First-principles data

| Compound | Space group | System | Functional | Remark | Static dielectric constant | experimental value |
|---|---|---|---|---|---|---|
| alpha-Ga2O3 | R-3c | - | DFT (PBEsol) | - | 15.0 | Ga2O3 (alpha, corundum, R-3c): static permittivity 18.01 (film, along c, 300 K, infrared ellipsometry with LST relation) |
| InGaMgO4 | R3m | +1.5% biaxial strain in the (0001) plane | DFT (PBEsol) | - | 10.1 | - |
| Al₂SeS | P6̄m2 | - | PBE+D3(BJ) | - | 8.3 | - |
| MgZnO₂ | P3m1 | (0001) plane strained biaxially by +1.5% | DFT (PBE) | - | 8.2 | - |
| cubic perovskite KZnF3 | Pm-3m | -2.4% uniaxial strain along [001], other dimensions held | DFT (PBE) | - | 9.9 | unstrained KZnF3 (Pm-3m): static permittivity 8.6 (single crystal, infrared reflectivity at room temperature) |
| double perovskite barium magnesium tungstate | - | (001) plane strained biaxially by -1.6% | DFT (PBEsol) | - | 20.6 | unstrained Ba2MgWO6 (complex perovskite, Fm-3m): static permittivity 19 (at microwave frequency) |
| LiF₂H | R3̄m | (0001) plane strained biaxially by +2% | DFT (PBE) | - | 10.1 | - |
| rutile-type silica | - | pressure: 4 GPa | DFT (PBEsol) | - | 10.2 | SiO2 (amorphous) at ambient pressure: static permittivity 3.78 (298 K) |
| anatase-type tin dioxide | - | - | DFT (PBEsol) | - | 9.6 | SnO2 (P42/mnm): static permittivity 9 (ceramic) |
| SnSiO₄ | Cmmm | at the lattice parameters of GeSiO₄ | DFT (PBE) | - | 10.4 | - |
| PbSi₅N₈ | R3̄m | (0001) biaxial strain, ε_∥ = +4.5%, ε_⊥ = 0 | DFT (PBEsol) | doubtful | 19.5 | - |
| SrBiSbO₆ | P312 | - | DFT (PBE) | - | 11.1 | - |
| RbKCl₂ | P4/mmm | under uniaxial strain of -1.6% in the [001] direction | DFT (PBE) | - | 9.0 | - |
| CdMg3SSe3 | R3m | - | DFT (PBEsol) | - | 7.8 | - |
| LaScO₃ (lanthanum scandate) | P3m1 | at the lattice parameters of LaYO₃ | DFT (PBE) | - | 29.7 | unstrained LaScO3 (Pnma): static permittivity 30 (298 K) |
| alpha-lithium aluminate | R3̄m | (0001) plane strained biaxially by +1.2% | DFT (PBEsol) | - | 12.0 | - |
| GaAlN₂ | P4/mmm | (001) biaxial strain, ε_∥ = +1.6%, ε_⊥ = 0 | DFT (PBEsol) | - | 38.6 | - |
| ScAl₃O₆ | P3̄m1 | - | DFT (PBEsol) | - | 14.4 | - |
| ZrTiO₄ (zirconium titanate) | F4̄3m | - | DFT (PBEsol) | - | 5.5 | ZrTiO4 (alloy, Pbcn): static permittivity 46 (293 K, capacitance bridge at 1 kHz) |
| beta-silicon nitride | - | under uniaxial strain of +3.6% in the [11̄00] direction | DFT (PBE) | - | 8.3 | unstrained Si3N4 (P63/m): static permittivity 7.9 (ceramic, hot-pressed, at 10 GHz) |
| HfTiO4 | I41/amd | - | DFT (PBE) | - | 28.3 | HfTiO4 (phase not stated): static permittivity 34.6 (ceramic, furnace-cooled (low) form) |
| K₂PtH₄ | I4/mmm | under uniaxial strain of -0.8% in the [100] direction | DFT (PBEsol) | - | 5.9 | - |
| SrC₂ (strontium carbide) | I4/mmm | at the lattice parameters of CaC₂ | DFT (PBE) | - | 8.6 | - |
| spinel sodium molybdate | - | (111) biaxial strain, ε_∥ = +1.5%, ε_⊥ = 0 | DFT (PBE) | - | 7.4 | unstrained Na2MoO4 (Fd-3m): static permittivity 4.1 (ceramic, microwave, 13.394 GHz) |